- Sn4NbS2Se8 [P-3m1], at 6 GPa: PBE+D3(BJ) lattice constant a 3.646 Å, lattice constant c 27.85 Å, density 6.543 g/cm³, mean distance to the nearest neighbour 2.628 Å, mean distance from the Nb site to its 6 nearest neighbours 2.620 Å
- hexagonal scandium manganese tin silicide (ScMn6Sn3Si3) [P-6m2], -1.2% (0001) biaxial strain: DFT-PBEsol lattice constant a 5.031 Å, lattice constant c 8.603 Å, density 7.176 g/cm³, mean distance to the nearest neighbour 2.540 Å, shortest distance from Mn to its first shell of neighbours 2.459 Å, longest distance from Mn to its first shell of neighbours 2.676 Å
- trigonal AlB2N2P [P3m1]: DFT-PBEsol lattice constant a 2.980 Å, lattice constant c 7.322 Å, density 3.172 g/cm³, mean distance to the nearest neighbour 1.741 Å
- monoclinic hafnium platinum nickel silicide (HfPtNi2Si4) [Pm]: DFT-PBEsol lattice constant a 5.050 Å, lattice constant b 3.481 Å, lattice constant c 6.705 Å, density 8.773 g/cm³, mean distance to the nearest neighbour 2.351 Å, β of the conventional cell 104.3 °
- rhombohedral ordered Cd0.5Hg0.5S [R3m], +2.4% (0001) biaxial strain: DFT (r2SCAN) lattice constant a 4.284 Å, lattice constant c 19.98 Å, density 5.916 g/cm³, mean distance to the nearest neighbour 2.575 Å, shortest distance from S to its first shell of neighbours 2.565 Å, longest distance from S to its first shell of neighbours 2.593 Å
- tetragonal intermetallic TaIrCo2 [P4/mmm]: DFT-PBEsol lattice constant a 3.721 Å, lattice constant c 3.666 Å, density 16.06 g/cm³, mean distance to the nearest neighbour 2.612 Å
- tetragonal Ca3Cl2Cu2O4 [I4/mmm], +1% (001) biaxial strain: DFT-PBE lattice constant a 3.918 Å, lattice constant c 21.59 Å, density 3.830 g/cm³, mean distance to the nearest neighbour 2.266 Å, shortest distance from O to its first shell of neighbours 1.961 Å, longest distance from O to its first shell of neighbours 1.961 Å; vs observed: unstrained Ca3Cl2Cu2O4 (I4/mmm): a = 3.861, c = 21.349 Å (powder X-ray diffraction)
- rhombohedral ordered In0.5Al1.5O3 [R3]: DFT-PBEsol lattice constant a 4.963 Å, lattice constant c 13.32 Å, density 5.117 g/cm³, mean distance to the nearest neighbour 1.898 Å
- trigonal ordered GaTe0.25Se0.5S0.25 [P3m1], +1% [11-20] uniaxial strain: PBE+D3(BJ) lattice constant a 3.819 Å, lattice constant c 15.95 Å, density 4.885 g/cm³, mean distance to the nearest neighbour 2.472 Å, shortest distance from Ga to its first shell of neighbours 2.417 Å, longest distance from Ga to its first shell of neighbours 2.615 Å
- rhombohedral cobalt palladium silicide (Co3PdSi4) [R3]: DFT-PBEsol lattice constant a 6.338 Å, lattice constant c 7.893 Å, density 7.175 g/cm³, mean distance to the nearest neighbour 2.338 Å
- cubic potassium niobium hydride (KNbH3) [Pm-3m], +1% (111) biaxial strain: DFT-PBE lattice constant a 4.004 Å, density 3.494 g/cm³, mean distance to the nearest neighbour 2.165 Å, shortest distance from H to its first shell of neighbours 2.002 Å, longest distance from H to its first shell of neighbours 2.002 Å, strain normal to the (111) plane -0.501 %
- rhombohedral ClNPb2 [R-3m]: DFT-PBE lattice constant a 3.806 Å, lattice constant c 22.17 Å, density 8.309 g/cm³, mean distance to the nearest neighbour 2.746 Å, shortest distance from Pb to its first shell of neighbours 2.599 Å, longest distance from Pb to its first shell of neighbours 2.599 Å
- rhombohedral aluminum gallium oxide (AlGaO3) [R32]: DFT-PBEsol lattice constant a 4.894 Å, lattice constant c 13.23 Å, density 5.254 g/cm³, mean distance to the nearest neighbour 1.897 Å
- orthorhombic ordered Ba1.5Sr0.5ZrO4 [Amm2], +1.5% [001] uniaxial strain: DFT (r2SCAN) lattice constant a 5.890 Å, lattice constant b 5.890 Å, lattice constant c 13.50 Å, density 5.744 g/cm³, mean distance to the nearest neighbour 2.252 Å, shortest distance from Ba to its first shell of neighbours 2.596 Å
- trigonal hafnium niobium aluminum carbide (Hf3Nb3Al2C4) [P3m1], 8 GPa: DFT (r2SCAN) lattice constant a 3.175 Å, lattice constant c 18.87 Å, density 9.235 g/cm³, mean distance to the nearest neighbour 2.306 Å, shortest distance from Al to its first shell of neighbours 2.810 Å, longest distance from Al to its first shell of neighbours 3.175 Å
- Hf3WO8 [Cmmm], -1% biaxial strain in the (001) plane: DFT-PBE lattice constant a 6.754 Å, lattice constant b 6.836 Å, lattice constant c 6.399 Å, density 9.524 g/cm³, mean distance to the nearest neighbour 2.049 Å, shortest distance from Hf to its first shell of neighbours 2.064 Å
- beta-silicon nitride, -1.5% (0001) biaxial strain: DFT-PBE lattice constant a 7.549 Å, lattice constant c 2.946 Å, density 3.205 g/cm³, mean distance to the nearest neighbour 1.727 Å, shortest distance from Si to its first shell of neighbours 1.723 Å, longest distance from Si to its first shell of neighbours 1.742 Å; vs observed: unstrained Si3N4 (β, P63/m): a = 7.608, c = 2.911 Å, density = 3.2 g/cm³ (whisker)
- rhombohedral CGeSi2 [R3m]: DFT-PBEsol lattice constant a 3.395 Å, lattice constant c 35.70 Å, density 3.937 g/cm³, mean distance to the nearest neighbour 2.055 Å
- tetragonal ordered MgS0.5Se0.5 [P-4m2], +2% (001) biaxial strain: DFT-PBEsol lattice constant a 4.181 Å, lattice constant c 5.606 Å, density 2.705 g/cm³, mean distance to the nearest neighbour 2.496 Å, shortest distance from Se to its first shell of neighbours 2.562 Å, longest distance from Se to its first shell of neighbours 2.562 Å
- K4ZnP2 [C2221], +3% biaxial strain in the (001) plane: DFT (r2SCAN) lattice constant a 5.874 Å, lattice constant b 10.05 Å, lattice constant c 15.54 Å, density 2.055 g/cm³, mean distance to the nearest neighbour 2.877 Å, shortest distance from Zn to its first shell of neighbours 2.194 Å
- orthorhombic ordered Mg0.75Hg0.25O [Cmmm], -2.25% (100) biaxial strain: DFT-PBE lattice constant a 6.489 Å, lattice constant b 8.702 Å, lattice constant c 3.067 Å, density 6.471 g/cm³, mean distance to the nearest neighbour 2.127 Å, shortest distance from O to its first shell of neighbours 2.070 Å
- trigonal Hf3S6Se4Ta2 [P3m1], +2.4% (0001) biaxial strain: PBE+D3(BJ) lattice constant a 3.629 Å, lattice constant c 29.11 Å, density 7.032 g/cm³, mean distance to the nearest neighbour 2.562 Å, shortest distance from S to its first shell of neighbours 2.514 Å, longest distance from S to its first shell of neighbours 2.533 Å
- Ba3CoIrO6 [C2/c]: PBE+U lattice constant a 9.637 Å, lattice constant b 10.13 Å, lattice constant c 7.074 Å, β of the conventional cell 93.60 °
- monoclinic ordered PtSSe0.5Te0.5 [Cm], -1% [010] uniaxial strain: PBE+D3(BJ) lattice constant a 11.69 Å, lattice constant b 3.711 Å, lattice constant c 11.79 Å, density 9.303 g/cm³, mean distance to the nearest neighbour 2.471 Å, shortest distance from S to its first shell of neighbours 2.391 Å